[MS2] zinc blende tin telluride: theoretical band gap = 0.00 eV [observed: SnTe (rock salt, Fm-3m): band gap = 0.18 eV]
[PBEsol] ordered CdS₀.₅Se₀.₅ (No. 160), -2% biaxial strain in the (0001) plane: volume = 25.9 Å³ per atom
[r2SCAN] Sn4S5Se3 (R3m), -2.25% uniaxial strain along [1-100]: theoretical band gap = 0.80 eV [observed: unstrained SnS1.25Se0.75 (alloy, P-3m1): optical gap = 1.71 eV (300 K, piezoreflectance)]
[PBE+D3(BJ)] ordered W₀.₅Mo₀.₅S₀.₂₅Se₁.₇₅ (No. 156), -2.4% biaxial strain in the (0001) plane: lattice constant a = 3.185 Å, lattice constant c = 25.59 Å, density = 8.456 g/cm³, mean distance to the nearest neighbour = 2.498 Å, shortest distance from S to its first shell of neighbours = 2.398 Å, longest distance from S to its first shell of neighbours = 2.398 Å
[PBEsol] ordered Sn₀.₂₅Ge₀.₁₂₅Si₀.₆₂₅ (No. 35): volume = 23.6 Å³ per atom
[PET-OMat-S (machine-learned potential)] ZB indium arsenide: volume = 29.7 Å³ per atom [observed: volume = 27.79 Å³/atom (diffraction)]
[PET-OMat-S (machine-learned potential)] Ge₂Au₂Te₅ (No. 164) (remark: doubtful: it includes the strain energy of another functional's geometry): energy of formation = -0.07 eV per atom
[PBE] WO3 (P4/nmm): transverse speed of sound in a polycrystal = 3.743 km/s, elastic Debye temperature = 510.9 K [observed: WO3 (phase not stated): Debye temperature = 380 K (1 to 55 K, calorimetric, heat capacity)]
[PBE+D3] ordered GaP₀.₈As₀.₂ (No. 82): volume = 21.4 Å³ per atom
[Stillinger-Weber (force field)] ordered HgSe₀.₂₅Te₀.₇₅ (No. 215): volume = 32.2 Å³ per atom
[PBE] AlN (F-43m), +0.8% biaxial strain in the (110) plane (remark: without LO-TO splitting): top optical phonon = 629 cm⁻¹ [observed: AlN (F-43m): highest zone-centre phonon = 646 cm⁻¹ (film, infrared spectroscopic ellipsometry)]
[r2SCAN] marcasite-type osmium diphosphide, +2% uniaxial strain along [100], other dimensions held (remark: doubtful): mean electronic relative permittivity = 16.34, long-wavelength refractive index (mean over directions) = 4.043